formula	space group	system	observed	functional	remark	valence band maximum below the vacuum level [eV]
zincblende SiGe	F-43m, No. 216	(110) surface plane, 9.8 Å film, hydrogen-capped	-	PBE+D2	-	4.50
InAl2N3	-	(11-20) film, about 10 Å thick (on the ordered crystal's own axes), with Y for the outermost In	-	PBEsol	-	4.06
Sr2H3I	P-3m1, No. 164	(11-20) surface plane, 10.6 Å film	-	PBE	-	3.65
cesium lead bromide	I4/mcm, No. 140	(100) surface plane, 11.9 Å film	CsPbBr3 (orthorhombic perovskite, Pnma): ionisation energy = 6.53 eV (film, UPS with fitted band onset)	PBE	-	5.47
silica	C2221, No. 20	(110) surface plane, 4.4 Å film	SiO2 (amorphous): ionisation energy = 9.4 eV	r2SCAN	-	8.77
BAlN2	Pmn21, No. 31	(010) surface plane, 20.2 Å film	-	LDA	-	4.83
SnSiO4	P-421m, No. 113	(100) surface plane, 6.8 Å film	-	LDA	-	7.87
WSTe	-	sheet	-	r²SCAN+D3(BJ)	doubtful	5.89
Ga3PAs2	Imm2, No. 44	(010) surface plane, 17.8 Å film	-	HSE06@PBE	-	5.35
rutile-type zirconia	P42/mnm, No. 136	(001) surface plane, 6.5 Å film	-	HSE06@PBE	-	7.71
Na2Ag3Cl5	C2/m, No. 12	(010) surface plane, 5.9 Å film	-	r2SCAN	-	5.56
Cd2ZnS2Se	I-4m2, No. 119	(100) surface plane, 4.1 Å film	-	HSE06@PBE	-	6.23
magnesium telluride	-	(11-20) film, about 9 Å thick	-	HSE06	-	6.49
Ga3AlN3P	Cm, No. 8	(010) surface plane, 8.3 Å film	-	LDA	-	5.31
MgTa2O6	P42/mnm	(001) surface, 18.4 Å film	-	MS2	-	7.62
t-lanthanum vanadate	-	(100) surface plane, 7.5 Å film	-	WC	-	6.93